Re$_2$Ni$_4$GaAl (C2/m)
functional: PBEsol
calculated band gap: 0.00 eV

Zn$_6$S$_2$Se$_3$Te (P3m1), Se-site As (site 1 of 3), sublattice concentration 1/9
functional: PBEsol
remark: doubtful
calculated widest gap near the Fermi level: 0.611 eV

Ba2ZrRuO6 (P4/mmm), Sr substituting for Ba, 1 in 8
functional: HSEsol
net spin moment of the cell: 8.208 μB
largest spin moment on one atom: 1.175 μB

L12 MnNi$_3$ (Pm$\bar{3}$m), (111) surface, 8.1 Å thin film
functional: PBE
work function: 4.81 eV

WSi$_2$ (tungsten disilicide) (Immm), with -0.5% equibiaxial strain applied parallel to (100)
functional: PBE
density of states within about 0.4 eV of the Fermi level: 0.130 states/eV per atom

CdHgZn$_2$S$_4$ (P3m1), (11$\bar{2}$0) surface, 8.0 Å thin film
functional: vdW-DF-cx
electron affinity: 3.96 eV

Al$_2$TeSe, Te-site I in a sheet, sublattice concentration 1/9
functional: HSE06
remark: doubtful
ionization potential: 3.63 eV

Si$_3$C$_2$Ge (Imm2), (100) surface, 6.5 Å thin film
functional: PBE
mean distance to the nearest neighbour: 1.937 Å
distance between the film's outermost nuclei: 6.125 Å
shortest distance between two atoms: 1.812 Å

LiRh$_2$Si$_2$ (P4/mbm), Si-site Ge, sublattice concentration 1/12
functional: r2SCAN
lattice constant a: 7.005 Å
lattice constant c: 2.745 Å
mean distance from the doped site to its 11 nearest neighbours: 2.625 Å
change in volume per atom: 0.736 %

Cs$_2$CdHgBr$_6$ (P$\bar{3}$m1)
functional: PBE
formation energy: -1.22 eV per atom

TaAl (R$\bar{3}$m)
functional: r2SCAN
calculated band gap: 0.00 eV
experiment: TaAl (phase not stated): band gap 0 eV (metallic, no gap)

IrCoSi$_2$ (P2$_1$), (100) surface, 13.7 Å thin film
functional: PBE
work function: 4.78 eV

Nb$_2$CAs MAX phase, neutral C monovacancy, vs. pure elements, 32 atoms/cell
functional: PBEsol
formation energy: 1.79 eV

TiTaC2 (R-3m)
functional: WC
density of states within about 0.4 eV of the Fermi level: 0.291 states/eV per atom

FeCo$_2$ (P$\bar{3}$m1)
functional: PBE
density of states within about 0.4 eV of the Fermi level: 1.156 states/eV per atom
spin polarisation near the Fermi level: -43.04 %
largest spin moment on one atom: 2.339 μB

LaScTaNbO$_8$ (C2)
functional: PBEsol
remark: doubtful
hole mass (harmonic mean over directions): 2.032 m_e

LaNi$_2$Ge$_2$ (I4/mmm), (100) surface, 6.2 Å thin film
functional: r2SCAN
work function: 3.80 eV

CoAuSi2 (Pmn21), (010) surface, 11.0 Å film
functional: PBE
surface energy: 1.17 J/m²

TaNbO$_5$ (Pmn2$_1$), (100) surface, 9.6 Å thin film
functional: PBEsol
mean distance to the nearest neighbour: 1.873 Å
distance between the film's outermost nuclei: 8.606 Å
shortest distance between two atoms: 1.787 Å

rutile-type silicon dioxide, (110) surface, 14.8 Å thin film
functional: r2SCAN
ionization potential: 8.26 eV
experiment: SiO2 (amorphous): ionisation energy 9.4 eV

Ga3Al2As5 (Cm), Bi substituting for As (site 4 of 5), 1 in 15
functional: HSEsol
calculated widest gap near the Fermi level: 0.995 eV
calculated gap between filled and empty levels: 0.995 eV
experiment: Al0.40Ga0.60As (alloy, F-43m): band gap 1.92 eV (film, 296 K, band-edge photoluminescence peak energy, composition by AES)

Fe$_2$PCl (P4mm)
functional: PBE
calculated band gap: 0.00 eV

WC-type niobium mononitride (P$\bar{6}$m2), neutral Nb monovacancy, 36-atom supercell at -0.8% equibiaxial strain parallel to (0001), N-rich growth conditions
functional: MACE-MPA-0 (machine-learned potential)
formation energy: 0.26 eV

CsTaTe3 (P63/mmc), (10-10) face, 13.8 Å thick
functional: PBEsol
surface energy: 0.11 J/m²

NaScHgCd (P4mm)
functional: PET-OMat-S (machine-learned potential)
shear modulus (Hill average): 13.25 GPa
Young's modulus (Hill average): 34.51 GPa
elastic constant C11: 40.79 GPa
elastic constant C12: 28.49 GPa
elastic constant C13: 25.28 GPa
elastic constant C33: 29.75 GPa

rocksalt scandium mononitride (Fm$\bar{3}$m)
functional: PBEsol
lattice constant a: 4.465 Å
density: 4.401 g/cm³
mean distance to the nearest neighbour: 2.232 Å
shortest distance between two atoms: 2.232 Å
experiment: a = 4.498 Å (powder X-ray diffraction), density 4.21 g/cm³ (B1)

B1 table salt, (110) surface, 7.9 Å thin film
functional: WC
ionization potential: 6.31 eV
experiment: NaCl (Fm-3m): ionisation energy 9 eV

OsRu$_3$B$_8$ (Amm2), Ru-site Fe (site 2 of 2), sublattice concentration 1/9
functional: LDA
density of states within about 0.4 eV of the Fermi level: 0.245 states/eV per atom

KLiZnS$_2$ (I$\bar{4}$m2)
functional: PBEsol
lattice constant a: 3.908 Å
lattice constant c: 13.08 Å
density: 2.919 g/cm³
mean distance to the nearest neighbour: 2.573 Å
shortest distance between two atoms: 2.375 Å

MoPI (P63mc), Se substituting for I, 1 in 8
functional: LDA
density of states within about 0.4 eV of the Fermi level: 0.300 states/eV per atom

WMoN$_2$ (P$\bar{6}$m2), (11$\bar{2}$0) surface, 4.3 Å thin film
functional: PBEsol
work function: 4.33 eV

vacancy-ordered double perovskite cesium hexaiodoplatinate, Pt-site Ga, sublattice concentration 1/4
functional: LDA
remark: doubtful: it includes the strain energy of another functional's geometry
substitution energy: -0.35 eV